Calculated properties

Within DFT-PBEsol, rhombohedral Al3Ga4P7 in R3m, rhombohedral is found to have a density of 3.375 g/cm³, a mean distance to the nearest neighbour of 2.359 Å, a lattice constant a of 3.856 Å, a lattice constant c of 66.09 Å and a mean distance from the P site to its 4 nearest neighbours of 2.361 Å. Within DFT-PBE, cubic CsPbF3 in Pm-3m is found to have a density of 5.619 g/cm³, a mean distance to the nearest neighbour of 2.651 Å, a lattice constant a of 4.896 Å and a mean distance from the F site to its 2 nearest neighbours of 2.448 Å. As measured, CsPbF3 (Pm-3m) has a density of 6 g/cm³ and a = 4.803 Å (298 K, neutron powder diffraction). Within DFT (LDA), orthorhombic LaAgI4 in Pmc21, orthorhombic is found to have a density of 5.640 g/cm³, a mean distance to the nearest neighbour of 2.895 Å, a lattice constant a of 4.714 Å, a lattice constant b of 7.920 Å, a lattice constant c of 11.90 Å and a mean distance from the Ag site to its 7 nearest neighbours of 3.192 Å. monoclinic AlY2BN4 in Pm, monoclinic was studied in DFT-PBEsol, where its density equals 5.076 g/cm³, its mean distance to the nearest neighbour equals 1.854 Å, its lattice constant a equals 3.412 Å, its lattice constant b equals 3.713 Å, its lattice constant c equals 7.050 Å and its β of the conventional cell equals 95.73 °. trigonal RuNi2Co in P3m1, trigonal was studied in DFT-PBEsol, where its density equals 10.19 g/cm³, its mean distance to the nearest neighbour equals 2.456 Å, its lattice constant a equals 2.557 Å, its lattice constant c equals 7.982 Å and its mean distance from the Ru site to its 12 nearest neighbours equals 2.536 Å. tetragonal TlSbGe2N4 in I-4, tetragonal was studied in DFT-PBEsol, where its density equals 7.487 g/cm³, its mean distance to the nearest neighbour equals 2.028 Å, its lattice constant a equals 5.315 Å, its lattice constant c equals 8.281 Å and its mean distance from the Sb site to its 4 nearest neighbours equals 2.412 Å. Within DFT (LDA), trigonal GaCu2ScO4 in P-3m1, trigonal is found to have a density of 5.590 g/cm³, a mean distance to the nearest neighbour of 1.860 Å, a lattice constant a of 3.050 Å, a lattice constant c of 11.27 Å and a mean distance from the Ga site to its 6 nearest neighbours of 2.008 Å. Within DFT-PBEsol, TiGe in F-43m is found to have a density of 4.186 g/cm³, a mean distance to the nearest neighbour of 2.495 Å, a lattice constant a of 5.761 Å and a mean distance from the Ti site to its 4 nearest neighbours of 2.495 Å. As measured, TiGe (orthorhombic, Pmm2) has a density of 5.86 g/cm³.